Computed values

When BaSi2 (high-pressure form, EuGe2 type, P-3m1) is measured, the density is 4.26 g/cm³. When unstrained BaSi2 (P-3m1) is measured, a = 4.065, c = 5.347 Å (polycrystal, powder XRD). When trigonal barium silicide (space group No. 164) (under uniaxial strain of +1.2% in the [0001] direction) is calculated with DFT (r2SCAN), the cell length a is 4.049 angstrom, the lattice constant c is 5.442 angstrom, the theoretical density is 4.157 g/cc, the average nearest-neighbor distance is 2.738 angstrom, the shortest center-to-vertex distance in the Ba coordination polyhedron is 3.325 angstrom and the maximum first-shell bond length around barium is 3.325 angstrom.

We ran DFT-PBEsol on Nb8Ni3Ru (space group No. 12) (-1% equibiaxial strain in (001)) and found that its mean atomic volume is 15 Å3/atom.